DFT results

formula & symmetry & case & method & remark & result & observed \\
\hline
SnCsS$_3$ & P$\bar{1}$ & - & r2SCAN+rVV10 & - & cell volume per atom 30 Å3/atom & - \\
B2 CoZr(110) & - & - & the study of a molecule's splitting in DFT (r2SCAN, on a path from the gas that only a learned potential relaxed) & on (110) & kinetic barrier to dissociative adsorption of H$_2$O gas with the r2SCAN meta-GGA 0.00 eV & - \\
HfZrO & P21/c & - & r²SCAN & - & ΔH$_f$ -2.0 eV atom⁻¹ & - \\
pseudowollastonite-type SrGeO$_3$ & C2/c & - & DD-RSH-CAM with spin-orbit coupling & - & calculated energy band gap 7.7 eV & band gap 5.2 eV (optical transmission) \\
Ir$_2$CaSi & I4$_1$/amd & - & r²SCAN & - & bulk modulus K 158 GPa & - \\
Zn$_4$SeS$_3$ & R3m & start: r²SCAN & GW (G₀W₀@r2SCAN) & - & calculated energy band gap 3.1 eV & - \\
LaScGe & I4/mmm & - & r²SCAN & - & largest site-resolved magnetic moment 0.26 Bohr magnetons; magnetization 0.15 T; spin polarization ratio at the Fermi energy (absolute value) 62 %; energetic preference for ferromagnetism over the lowest-lying alternative ordering 10 meV per magnetic atom & - \\
Cd$_8$Hg$_3$CaS$_{12}$ & P1 & - & HSEsol & - & calculated energy band gap 1.7 eV & - \\
GaYBa$_2$Te$_5$(010) & Cmc2$_1$ & - & r²SCAN & - & IP 5.0 eV & - \\
AlFe$_3$Sc$_2$(10$\bar{1}$0) & P6$_3$/mmc & - & r²SCAN & - & electron work function 3.6 eV & - \\
Ni$_{15}$Mn$_4$Zr & P4/mmm & - & r²SCAN & - & ρ 8.58 g cm⁻³; formation energy with respect to competing phases 22 meV per atom; cohesive energy of the solid 4.65 eV atom⁻¹; D(E$_F$) 0.40 per eV per atom & - \\
samarium zinc phosphide (SmZn$_3$P$_3$) & #194 & - & HSE06 with spin-orbit coupling where it matters, averaged at 300 K, over all directions & without spin-orbit coupling & direction-averaged hole mass from HSE06 0.43 m_e & - \\
GaCo$_5$Mn$_6$(11$\bar{2}$0) & P3m1 & slab: large & RPBE & - & E$_{ads}$(Cl) from RPBE -1.552 eV & - \\
Sn$_{23}$TiGe$_8$Te$_{32}$ & Cm & - & r2SCAN+rVV10 & - & ΔH$_f$ -0.2 eV atom⁻¹ & - \\
Mg2Zr5O12 & P-1 & (112) surface & r²SCAN & - & γ$_{surf}$ 0.9 J/m^2 & - \\
ScRh16Pt7 & Cm & (11-2) surface & r²SCAN & - & γ$_{surf}$ 2.4 J/m^2 & - \\
CO$_2$ & R$\bar{3}$c & - & r²SCAN & - & shear modulus of elasticity 3 GPa; Young's modulus E 7 GPa & CO2 (solid, Pa-3): Young's modulus 13.12 GPa (80 K) \\
HfSe$_2$S & P2$_1$/m & - & HSEsol & - & cell volume per atom 22 Å3/atom & - \\
CdMg$_2$SeS$_2$ & Cmc2$_1$ & point defect Cu$_{Mg}$ & the study of a defect (r2SCAN+rVV10, against HSE06's band edges) & - & E$_f$(defect) at E$_F$ = (E$_V$ + E$_C$)/2 for the most favorable chemical potentials 0.58 eV & - \\
2H β-GaSe & - & - & r2SCAN+D4 & - & interlayer sliding barrier 1.12 meV Å⁻²; barrier height for layer gliding (at the higher-barrier gap where there are two) 1.12 meV Å⁻² & - \\
Au$_5$CaLi & I$\bar{4}$m2 & - & r²SCAN & - & ΔH$_f$ -0.5 eV atom⁻¹ & - \\
Y3Ag3Ga8 & Immm & (100) surface & PBEsol & - & γ$_{surf}$ 1.2 J/m^2 & - \\
V & Im-3m & - & r²SCAN & - & bulk modulus K 194 GPa & bulk modulus 155 GPa (bcc) \\
ZnBaS$_2$(101) & Pnma & - & r²SCAN & - & γ$_{surf}$ 0.5 J/m^2 & - \\